Calculated properties

HSE06 run on YLa (P-3m1) finished: volume = 36.5 Å³ per atom
optPBE-vdW run on ordered Mg₀.₈Hg₀.₂Se₀.₂Te₀.₈ (Imm2) finished: mean electron mass = 0.17 electron masses
LDA run on LiZnP (F4̄3m) finished: shear modulus (Hill average) = 59.15 GPa, Young's modulus (Hill average) = 141.2 GPa, elastic constant C11 = 144.8 GPa, elastic constant C12 = 42.66 GPa, elastic constant C44 = 65.24 GPa
PBEsol run on TaRu₃Ge₂ (P4/mmm), uniaxial strain ε = +1.6% along [001] (remark: doubtful) finished: energy relative to the unstrained cell = 2.655 meV/atom
r2SCAN run on In₂Al₅P₇ (I4̄m2) finished: computed band gap = 1.76 eV
BKS (force field) run on β-cristobalite SiO₂ (I4̄2d) finished: volume = 16.9 Å³ per atom [experiment: SiO2 (P3221): volume = 12.57 Å³/atom (diffraction)]
r2SCAN run on InAu2AsTe4 (P1) finished: bulk modulus = 18 GPa
LAK run on ordered ZrS₁.₅Te₀.₅ (P3m1), -1% (0001) biaxial strain finished: density of states within about 0.2 eV of the Fermi level = 0.213 states/eV per atom
r²SCAN+rVV10 run on AcCuTeO₆ (P312) (remark: doubtful) finished: hole mass (harmonic mean over directions) = 4.921 m_e
r2SCAN run on CaAg₂Te₂ (P3̄m1) finished: lattice constant a = 4.586 Å, lattice constant c = 7.587 Å, density = 6.142 g/cm³, mean distance to the nearest neighbour = 2.915 Å
PBEsol run on α-Hf, +1% (101̄0) biaxial strain finished: lowest optical phonon at the zone centre (negative if imaginary) = 77.14 cm⁻¹, electron-phonon coupling constant λ = 0.423, electrons' mean free path at 300 K = 4.829 nm [experiment: unstrained Hf (P63/mmc): electron–phonon coupling constant = 0.34 (by McMillan's formula, from Tc and Debye temperature, mu* = 0.13)]
MACE-MPA-0 (machine-learned potential) run on W₃Rh₅ (Amm2) finished: elastic Debye temperature = 415.7 K
PBEsol run on Mn3PtAs (P-4m2) finished: energy of formation = 0.31 eV per atom
r²SCAN+SOC run on TiW₅Sb₂ (P4̄m2) finished: energy of formation = 0.28 eV per atom
r2SCAN run on Ti₂Si (Immm) finished: electron-phonon coupling constant λ = 0.352, electrons' mean free path at 300 K = 5.056 nm
PBEsol run on ordered Mg₀.₅Cd₀.₅Se₀.₅Te₀.₅ (R3m) (remark: doubtful) finished: mean electronic relative permittivity = 6.672, mean lattice thermal conductivity at 300 K = 5.993 W/(m K), lattice thermal conductivity across the c axis at 300 K = 6.463 W/(m K), lattice thermal conductivity along the c axis at 300 K = 5.054 W/(m K), mean lattice thermal conductivity at 300 K with a single isotope of each element = 6.147 W/(m K), long-wavelength refractive index (mean over directions) = 2.583
r2SCAN run on Mg₇Sn (Fm3̄m) finished: resistivity at 300 K = 8.7 μΩ cm
HSEsol run on Mg2La2Pd (I4/mmm), +3% biaxial strain in the (001) plane, other dimensions held (remark: without LO-TO splitting) finished: top optical phonon = 203 cm⁻¹
r2SCAN run on Hf2MnRh (P4/mmm), +0.8% uniaxial strain along [110] finished: density of states within about 0.2 eV of the Fermi level = 0.260 states/eV per atom, mean Fermi velocity = 4.372 10⁵ m/s, energy relative to the unstrained cell = 0.647 meV/atom, uniaxial stress, positive in tension = 1.651 GPa
r²SCAN+rVV10 run on MnPd₈ (I4/mmm) finished: net moment = 0.75 μB per atom
r²SCAN+rVV10 run on SnCdTe₂ (P3m1), +3% (0001) biaxial strain finished: lowest optical phonon at the zone centre (negative if imaginary) = 16.00 cm⁻¹
OFR2 run on Mg₃NbSbO₈ (R3m) finished: volume = 11.8 Å³ per atom
r2SCAN run on Cd₂MgSeTe₂ (Imm2) finished: mean electron mass = 0.13 electron masses
PBEsol run on Ag₃AlB₈ (P6/mmm) finished: volume = 9.8 Å³ per atom